Computed values

Q: What does PET-OMat-S (machine-learned potential) give for Pt2B in P63/mmc (+2.25% biaxial strain in the (0001) plane, other dimensions held)?
A: The lowest zone-centre optic mode frequency (negative when imaginary) is 10.56 cm-1.

Q: What does GGA-PBEsol give for tetragonal CaCuIn₅ intermetallic in P4/mmm, #123?
A: The second-order elastic constant C33 is 73.17 GPa, the second-order elastic constant C44 is 9.60 GPa, the Poisson's ratio (Voigt–Reuss–Hill average) is 0.359, the longitudinal wave speed c_L in a polycrystal is 3.271 km/s, the transverse acoustic velocity v_T in polycrystalline form is 1.533 km/s and the θ_D from elastic constants is 180.7 K.

Task: estimate the HSE06 result for γ-TaNO.
Answer: lattice parameter a 13.04 Å, b-axis lattice constant 3.854 Å, unit cell dimension c 6.704 Å, ρ_calc 8.728 g/cm³, mean nearest-neighbour distance 1.942 Å and β (conventional cell) 107.6 deg
In experiments on it, a = 12.931, b = 3.874, c = 6.698 Å (powder X-ray diffraction, on the paper's own axes).

Task: estimate the r²SCAN result for tetragonal Sc₂AsSe in P4/mmm, #123.
Answer: ρ(300 K) 20.6 μΩ·cm

Task: estimate the r²SCAN result for rhombohedral Bi₆WO₁₂ (bismuth tungsten oxide) in R3̄, #148 (shear strain of +3% between the [11̄00] and [112̄0] directions).
Answer: strain energy 1.215 meV/atom and shear stress 0.827 GPa

Q: What does r²SCAN give for tetragonal ordered Mg₀.₅Zn₀.₅O in I4₁/amd, #141 (under biaxial strain of -2.25% in the (001) plane)?
A: The lattice parameter a is 4.133 Å, the unit cell dimension c is 8.717 Å, the ρ_calc is 5.429 g/cm³, the mean nearest-neighbour distance is 2.067 Å, the minimum first-shell coordination distance d_min of O is 2.067 Å and the longest O–neighbour distance in the first coordination sphere is 2.238 Å.

Task: estimate the HSE06 result for LiBaAlBi2 in I-4m2.
Answer: calculated smallest valence-to-conduction band gap at the same k-point 0.276 eV

Task: estimate the r²SCAN result for tetragonal Cs₄TlCl₅ (cesium thallium chloride) in I4, #79 (uniaxial strain ∥ [100]: +2.4%) (remark: without LO-TO splitting).
Answer: top zone-centre optical mode 124 cm-1